CaTi2O4-type magnesium aluminate was studied in DFT (r2SCAN), where its r2SCAN electronic dielectric constant equals 3.09. As measured, MgAl2O4 (Fd-3m) has an electronic permittivity of 2.95 (square of refractive index, labelled sodium D line). Within DFT (r2SCAN), weberite-type Na₂Te₂O₇ is found to have a r2SCAN electronic dielectric constant of 3.50. orthorhombic BaZn₂As₂ was studied in DFT (r2SCAN), where its r2SCAN electronic dielectric constant equals 12.48. wurtzite boron phosphide (space group #186) was studied in DFT (r2SCAN), where its r2SCAN electronic dielectric constant equals 8.68. As measured, BP (zinc-blende, F-43m) has an electronic permittivity of 8.2. Within DFT (r2SCAN), Cs₂Li₃GaO₄ (space group #72) is found to have a r2SCAN electronic dielectric constant of 3.22. dolomite-type SrSn(BO₃)₂ (space group #148) was studied in DFT (r2SCAN), where its r2SCAN electronic dielectric constant equals 3.01. Within DFT (r2SCAN), CuCd₂GaTe₄ (space group #121) is found to have a r2SCAN electronic dielectric constant of 9.47. Within DFT (r2SCAN), Al₂TeS₂ (space group #109) is found to have a r2SCAN electronic dielectric constant of 5.06. Ga₈O₅(BO₄)(BO₃)₃ (space group #8) was studied in DFT (r2SCAN), where its r2SCAN electronic dielectric constant equals 3.00. CaGa₂SnN₄ (space group #121) was studied in DFT (r2SCAN), where its r2SCAN electronic dielectric constant equals 6.19. ScAlO₃ (scandium aluminate) (space group #221) was studied in DFT (r2SCAN), where its r2SCAN electronic dielectric constant equals 5.81. Ga4Al2O9 (space group P-1) was studied in DFT (r2SCAN), where its r2SCAN electronic dielectric constant equals 3.48. Ca₂PN₃ (space group #64) was studied in DFT (r2SCAN), where its r2SCAN electronic dielectric constant equals 4.77. Within DFT (r2SCAN), Ca₂BN₂Cl (space group #62) is found to have a r2SCAN electronic dielectric constant of 3.50. Within DFT (r2SCAN), RbAg2I3 (space group Cmcm) is found to have a r2SCAN electronic dielectric constant of 3.91. Cu₂HgSiSeS₃ (space group #8) was studied in DFT (r2SCAN), where its r2SCAN electronic dielectric constant equals 8.92. Ag₂B₂Se₃S (space group #5) was studied in DFT (r2SCAN), where its r2SCAN electronic dielectric constant equals 7.86. Within DFT (r2SCAN), Sr2TeF2 (space group I4/mmm) is found to have a r2SCAN electronic dielectric constant of 4.13. Cd₂ZnSe₂S (space group #36) was studied in DFT (r2SCAN), where its r2SCAN electronic dielectric constant equals 6.06. Ga₂SnGeSe₆ (space group #43) was studied in DFT (r2SCAN), where its r2SCAN electronic dielectric constant equals 7.57. Within DFT (r2SCAN), Na₆Ti₂O₇ (space group #13) is found to have a r2SCAN electronic dielectric constant of 2.76. Within DFT (r2SCAN), ScAsS4 (space group P-1) is found to have a r2SCAN electronic dielectric constant of 6.07. LuSnSbO₆ (space group #149) was studied in DFT (r2SCAN), where its r2SCAN electronic dielectric constant equals 3.78. bridgmanite (magnesium metasilicate) was studied in DFT (r2SCAN), where its r2SCAN electronic dielectric constant equals 3.18. In the lab, MgSiO3 (Pbca) shows an electronic permittivity of 2.76 (along a, 60 K, polarised infrared reflectance). zinc-blende GaAs (space group F-43m) was studied in DFT (r2SCAN), where its r2SCAN electronic dielectric constant equals 11.46. Experimentally, it has an electronic permittivity of 11.1 (300 K). Within DFT (r2SCAN), Mg₆GeO₈ (space group #225) is found to have a r2SCAN electronic dielectric constant of 2.99. chalcopyrite zinc silicon arsenide was studied in DFT (r2SCAN), where its r2SCAN electronic dielectric constant equals 10.98. In experiments on it, the electronic permittivity is 10.308 (in the basal plane). Within DFT (r2SCAN), In₂Te₂Se (space group #9) is found to have a r2SCAN electronic dielectric constant of 8.08. Within DFT (r2SCAN), CsYBeTe₃ (space group #63) is found to have a r2SCAN electronic dielectric constant of 5.77. Within DFT (r2SCAN), Al₂Se₂S (space group #9) is found to have a r2SCAN electronic dielectric constant of 4.98. LiBeAs (space group P4/nmm) was studied in DFT (r2SCAN), where its r2SCAN electronic dielectric constant equals 8.09. chalcopyrite BeSnAs₂ was studied in DFT (r2SCAN), where its r2SCAN electronic dielectric constant equals 11.47.